Computed values

At the GGA-PBEsol level, cubic CeZrNi4 (F-43m) shows an average DOS within approximately ±0.2 eV of the Fermi level of 1.487 states/eV per atom.
According to GGA-PBEsol, tetragonal SbO2F (P4_2/mmc) has a lattice constant a of 3.946 angstrom, a unit-cell parameter c of 7.624 angstrom, a crystal density of 4.832 g/cm^3 and a mean nearest-neighbour distance of 1.940 angstrom.
Measurements on Co (Fm-3m) find a Young's modulus of 199.7 GPa (β (fcc), 298 K) and a C11 of 225 GPa (298 K). Measurements on Co (P63/mmc) find a shear modulus of 75 GPa. According to GGA-PBEsol, face-centered cubic Co has an average DOS within approximately ±0.2 eV of the Fermi level of 1.145 states/eV per atom, an average Fermi velocity of 3.743 10⁵ m/s, a spin polarization near the Fermi level of -73.44 %, a shear modulus (VRH average) of 116.8 GPa, a polycrystalline Young's modulus (Hill) of 301.8 GPa and an elastic constant C11 of 333.4 GPa.
At the GW (G0W0 from PBE) level, cubic ordered GeZr0.5Ti0.5O3 (Fm-3m) shows a computed band gap Eg of 1.8 eV.
At the GGA-PBEsol level, monoclinic SnSi2O6 (C2) (+3% uniaxial deformation along [100], cell otherwise fixed) shows a mean nearest-neighbour distance of 1.661 angstrom, a shortest center-to-vertex distance in the O coordination polyhedron of 1.622 angstrom and a longest O bond length in the first coordination shell of 1.637 angstrom.
According to PET-OMat-S (machine-learned potential), cubic Co2FeGa (Fm-3m) has a bulk modulus of 192 GPa.
According to GGA-PBE, monoclinic ordered W0.5Mo0.5GeSi (C2/m) (biaxially strained by -1.5% in the (010) plane) has an average DOS within approximately ±0.2 eV of the Fermi level of 0.123 states/eV per atom.
When unstrained NaLuS2 (R-3m) is measured, a = 3.891 Å (X-ray diffraction). According to r²SCAN, rhombohedral NaLuS2 (R-3m) (+4.5% [1-100] uniaxial strain) has a lattice constant a of 4.014 angstrom, a unit-cell parameter c of 19.56 angstrom, a crystal density of 4.913 g/cm^3, a mean nearest-neighbour distance of 2.744 angstrom, a shortest center-to-vertex distance in the Na coordination polyhedron of 2.887 angstrom and a longest Na bond length in the first coordination shell of 2.958 angstrom.
According to MACE-MPA-0 (machine-learned potential), hexagonal W5Mo2N7 (P-6m2) (P = 6 GPa) has an atomic volume of 10 Å³ per atom.
According to HSE03, an isolated sheet of VZrTiS6 has a magnetization M of 0.1 μ_B/atom.
According to r²SCAN, hexagonal MoHf2C3 (P6_3mc) has an average DOS within approximately ±0.4 eV of the Fermi level of 0.643 states/eV per atom.
At the SevenNet-l3i5+D3(BJ) (machine-learned potential) level, Ga4Se3S (P3m1) (-3.6% biaxial strain in the (0001) plane) shows a strain energy Es of 25.18 meV per atom and a direction-averaged in-plane stress σip (positive for tension) of -4.926 GPa.